First-principles data

Calculations on W2MoSe6 [P-6m2] (at 1.5 GPa) with DD-RSH-CAM yield a calculated lowest direct band-gap energy E<sub>dir</sub> of 1.795 eV.
Calculations on Sr4AgAuO6 [Cmcm] (at 20 GPa) with M08-SO yield a calculated lowest direct band-gap energy E<sub>dir</sub> of 5.707 eV.
With LDA, we obtain for Ge1 O8 P2 Sr1 [C2/m, #12] (ε<sub>biax</sub> = -2.4% in the (001) plane) a calculated lowest direct band-gap energy E<sub>dir</sub> of 4.702 eV.
With r2SCAN+SOC, we obtain for Cs1 Po1 [Pbam, #55] (ε<sub>biax</sub> = +3% in the (001) plane) a calculated lowest direct band-gap energy E<sub>dir</sub> of 0.604 eV.
With r2SCANh, we obtain for zircon-type ScVO4 [I41/amd] (-2.4% uniaxial strain along [001]) a calculated lowest direct band-gap energy E<sub>dir</sub> of 4.040 eV and a median ħω of optical transitions of 7.964 eV. When unstrained ScVO4 (I41/amd) is measured, the optical gap is 3.49 eV (77 K, lowest band of the luminescence excitation spectrum).
With PBEsol, we obtain for hexagonal La2O3 [P-3m1] (+1% biaxial strain in the (11-20) plane) a calculated lowest direct band-gap energy E<sub>dir</sub> of 3.868 eV. In the lab, La2O3 (C-form, Ia-3) shows an optical gap of 5.6 eV (film, onset of strong absorption, UV absorption edge).
With HSE06, we obtain for Al5 As6 In2 Sb1 [R3m, #160] a calculated lowest direct band-gap energy E<sub>dir</sub> of 0.382 eV.
With TPSSh, we obtain for Al1 As1 In1 P1 [Pmm2, #25] a calculated lowest direct band-gap energy E<sub>dir</sub> of 1.784 eV.
Calculations on germanium oxide (GeO<sub>2</sub>) [P2<sub>1</sub>/c, #14] with DD-PBE0 yield a calculated lowest direct band-gap energy E<sub>dir</sub> of 6.567 eV. Experimentally, GeO2 (rutile, P42/mnm) has a band gap of 4.68 eV (10 K, optical absorption).
With optB88-vdW, we obtain for Bi1 Nb1 O6 Pb2 [R3, #146] a calculated lowest direct band-gap energy E<sub>dir</sub> of 2.487 eV.
With r2SCAN+SOC, we obtain for GeHf5N8 [F-43m] a calculated lowest direct band-gap energy E<sub>dir</sub> of 1.181 eV.
With PBEsol, we obtain for Si2Ge3 [R3m] a calculated lowest direct band-gap energy E<sub>dir</sub> of 0.669 eV.
With HSE06, we obtain for SnGeO4 [I41/amd] a calculated lowest direct band-gap energy E<sub>dir</sub> of 3.118 eV.
With HSE06, we obtain for In8AlGaP6As4 [C2] a calculated lowest direct band-gap energy E<sub>dir</sub> of 1.133 eV.
With HSE06, we obtain for Cu2HgSiSe4 [Pmn21] a calculated lowest direct band-gap energy E<sub>dir</sub> of 1.078 eV and a median ħω of optical transitions of 4.977 eV.
With HSE06@PBE, we obtain for Cs2 Te3 [Cmc2<sub>1</sub>, #36] a calculated lowest direct band-gap energy E<sub>dir</sub> of 1.159 eV.
With evGW@r2SCAN, we obtain for Li2 S2 Sr1 [I4<sub>1</sub>/amd, #141] a calculated lowest direct band-gap energy E<sub>dir</sub> of 5.181 eV.
With evGW0@r2SCAN, we obtain for C2 F6 Te1 [P2<sub>1</sub>/m, #11] a calculated lowest direct band-gap energy E<sub>dir</sub> of 5.613 eV.
With HSE06+D3, we obtain for Ga2 In4 S1 Se5 [P3m1, #156] a calculated lowest direct band-gap energy E<sub>dir</sub> of 1.351 eV.
With evGW0@PBEsol, we obtain for Br6 Cs2 K1 Y1 [Fm-3m, #225] (ε<sub>biax</sub> = +2.4% in the (001) plane) a calculated lowest direct band-gap energy E<sub>dir</sub> of 6.743 eV.
With LAK, we obtain for Ag1 Ca2 Cl6 Li1 [R3, #146] a calculated lowest direct band-gap energy E<sub>dir</sub> of 4.442 eV.
Calculations on C<sub>3</sub>H<sub>8</sub>ClNO<sub>4</sub> [P2<sub>1</sub>/c, #14] (at a pressure of 1 GPa) with HSE06+D3 yield a calculated lowest direct band-gap energy E<sub>dir</sub> of 8.384 eV.
Calculations on LaFeO3 [Imma] with HSE06 yield a calculated lowest direct band-gap energy E<sub>dir</sub> of 3.675 eV and a largest local magnetic moment (spin contribution) of 4.089 μB. Experiment gives LaFeO3 (orthorhombic perovskite, Pnma) an ordered moment of 3.9 μB (for Fe).
With HLE17, we obtain for alpha-gallia (+2.25% shear, axes [0001] and [11-20]) a calculated lowest direct band-gap energy E<sub>dir</sub> of 3.627 eV. When unstrained Ga2O3 (α (corundum), R-3c) is measured, the smallest direct gap is 5.3 eV.